Calculated properties

crystal & space group & system & experiment & method & remark & result \\
\hline
Sc4AsP2S & Cmmm & - & - & r²SCAN+SOC & - & mean density of states in a window of roughly ±0.4 eV centred on E$_{F}$ 0.243 states/eV per atom \\
hexagonal Mn$_{3}$Sn & P6$_{3}$/mmc & - & ordered moment 3 μB (hexagonal, AB-stacked breathing kagome, for Mn, neutron diffraction) & DFT-LDA & - & mean density of states in a window of roughly ±0.4 eV centred on E$_{F}$ 1.181 states/eV per atom; DOS spin polarization near E$_{F}$ -31.29 %; largest on-site spin moment 3.032 μB \\
Ti$_{4}$MoWSe$_{2}$Te$_{10}$ & Cm & - & - & hybrid DFT (HSE06) & - & mean density of states in a window of roughly ±0.4 eV centred on E$_{F}$ 0.495 states/eV per atom \\
CuO & P4$_{2}$/mmc & W on the Cu site ($\mathrm{W_{Cu}}$), substitution level 1/16 & - & DFT (r2SCAN) & - & mean density of states in a window of roughly ±0.4 eV centred on E$_{F}$ 0.643 states/eV per atom \\
ordered ScTe$_{0.375}$Se$_{0.625}$ & Imm2 & - & - & OFR2 & - & mean density of states in a window of roughly ±0.4 eV centred on E$_{F}$ 0.613 states/eV per atom \\
HfTaC$_{2}$ & P3m1 & - & - & DFT (PBEsol) & - & mean density of states in a window of roughly ±0.4 eV centred on E$_{F}$ 0.249 states/eV per atom \\
NbW3S5Te3 & P3m1 & - & - & rVV10 & - & mean density of states in a window of roughly ±0.4 eV centred on E$_{F}$ 0.303 states/eV per atom \\
hexagonal FeGe & - & Rh on the Ge site ($\mathrm{Rh_{Ge}}$) (site 2 of 2), substitution level 1/18 & - & HISS & - & mean density of states in a window of roughly ±0.4 eV centred on E$_{F}$ 0.317 states/eV per atom; DOS spin polarization near E$_{F}$ 2.32 %; total spin moment m$_{s}$ of the cell 45.57 μB; largest on-site spin moment 2.778 μB \\
Au$_{2}$AgAlTe$_{4}$ & I$\bar{4}$2m & - & - & TM & - & mean density of states in a window of roughly ±0.4 eV centred on E$_{F}$ 0.542 states/eV per atom \\
Ti2NbRu6Al3 & P-3m1 & - & - & r²SCAN+SOC & - & mean density of states in a window of roughly ±0.4 eV centred on E$_{F}$ 0.663 states/eV per atom \\
Ir$_{2}$CuZn$_{5}$ & I4/mmm & - & - & TM & doubtful & mean density of states in a window of roughly ±0.4 eV centred on E$_{F}$ 0.347 states/eV per atom \\
CoNi$_{2}$Sn$_{4}$ & R$\bar{3}$m & Al on the Ni site ($\mathrm{Al_{Ni}}$), doped with 12.5% aluminum & - & DFT (PBEsol) & - & mean density of states in a window of roughly ±0.4 eV centred on E$_{F}$ 0.533 states/eV per atom \\